Simulation summary

## FeNbO4 (space group I41md)
r2SCAN+U results
theoretical smallest direct gap: 2.51 eV
measured: FeNbO4 (alloy, Pbcn): band gap 2.08 eV (photoelectrochemical spectral response)

## TlVHBr2 (space group C2, No. 5)
r2SCAN+U+rVV10 results
heat of formation: -0.7 eV per atom

## Co6Fe3S8 (space group R-3m, No. 166)
PBE results
maximum atomic magnetic moment μ_max: 1.57 μB
μ0M: 0.00 T
absolute spin polarisation at the Fermi level: 0.0 %
energy gain of the FM state over the most stable alternative spin configuration: -7 meV per magnetic atom

## LaAg2O4 (space group I41/a, No. 88)
r2SCAN results
ρ: 7.16 g/cm^3
decomposition energy ΔEd (compound minus competing phases): -21 meV per atom

## AgI3 (space group R-3m, No. 166)
PBE results
theoretical smallest direct gap: 0.12 eV

## Na2CuP (space group Cmcm)
r2SCAN results
shear modulus of elasticity: 23 GPa
modulus of elasticity: 58 GPa

## Rb2ZnCrF6 (space group P4/mbm, No. 127)
r2SCAN+U results
remark: the magnetic order is undecided
magnetization M: 0.4 Bohr magnetons per atom

## MnInGaS4 (space group P3m1)
r2SCAN results
magnetisation with non-collinear order allowed: 0.00 T
net moment per magnetic atom from an unconstrained noncollinear calculation: 0.00 μB

## Cr2NbO6 (space group P42/mnm, No. 136)
r2SCAN+U results
cell volume per atom: 10 A^3/atom

## UNF (space group P4/nmm)
r2SCAN results
heat of formation: -2.8 eV per atom

## Mo2Cr3Si (space group P63/mmc)
r2SCAN results
remark: the magnetic order is undecided
maximum atomic magnetic moment μ_max: 0.26 μB
μ0M: 0.00 T
absolute spin polarisation at the Fermi level: 1 %
energy gain of the FM state over the most stable alternative spin configuration: 0.0 meV per magnetic atom

## LiH6AsO6 (space group R3, No. 146)
r2SCAN+rVV10 results
ρ: 3.04 g/cm^3
decomposition energy ΔEd (compound minus competing phases): 12 meV per atom
crystal binding energy relative to isolated atoms: 3.86 eV per atom

## K4(SO4)Te (space group P3m1, No. 156)
r2SCAN+rVV10 results
cell volume per atom: 22 A^3/atom

## CsHg2GaS4 (space group I-42m, No. 121)
r2SCAN+rVV10 results
cell volume per atom: 26 A^3/atom

## GdOs2CP (space group Cmcm, No. 63)
r2SCAN results
heat of formation: -0.6 eV per atom

## Hg3Ni2Te2Cl6 (space group P-3m1)
r2SCAN results
magnetization M: 0.0 Bohr magnetons per atom

## BaMnFe3O7 (space group P21, No. 4)
r2SCAN+U results
cell volume per atom: 13 A^3/atom

## Lu3ZnP3S (space group R3m, No. 160)
r2SCAN+rVV10 results
cell volume per atom: 21 A^3/atom

## Mn5FeAl2 (space group P-4m2, No. 115)
r2SCAN+rVV10 results
heat of formation: -0.2 eV per atom

## Hf3Ir5B2 (space group P4/mbm, No. 127)
r2SCAN results
theoretical band gap: 0.0 eV

## Li5OBr3 (space group P4/mmm, No. 123)
PBE results
cell volume per atom: 17 A^3/atom

## RaAgSeF (space group Cmme)
HSE06 results
theoretical band gap: 2.9 eV

## delafossite LaCuO2
PBEsol, at 300 K with vibrations results
PBEsol volume at 300 K including vibrational effects: 17.79 A^3/atom
measured: volume 18.10 Å³/atom (diffraction)

## CsCuCrSe3 (space group Cmcm, No. 63)
PBE results
ρ: 5.25 g/cm^3
decomposition energy ΔEd (compound minus competing phases): 31 meV per atom
crystal binding energy relative to isolated atoms: 3.31 eV per atom
total density of states (TDOS) at EF: 0.53 per eV per atom

## ThPtGe (space group F-43m)
r2SCAN results
ρ: 11.43 g/cm^3
crystal binding energy relative to isolated atoms: 6.25 eV per atom

## La2AgIn (space group P4/mmm, No. 123)
r2SCAN results
cell volume per atom: 29 A^3/atom

## aluminium oxyhydroxide (space group Pmn21, No. 31)
PBE0 results
magnetization M: 0.0 Bohr magnetons per atom

## K2HfCl6 (space group P321)
r2SCAN results
magnetization M: 0.0 Bohr magnetons per atom

## LaNb3O6 (space group P-62m, No. 189)
r2SCAN results
ρ: 6.26 g/cm^3
decomposition energy ΔEd (compound minus competing phases): -50 meV per atom
crystal binding energy relative to isolated atoms: 7.02 eV per atom

## Ta4VC5 (space group I4/m)
r2SCAN+rVV10 results
cell volume per atom: 11 A^3/atom

## CsK2CuO2 (space group P42/m)
r2SCAN results
cell volume per atom: 23 A^3/atom

## VCoPt (space group Imm2)
r2SCAN results
magnetization M: 0.0 Bohr magnetons per atom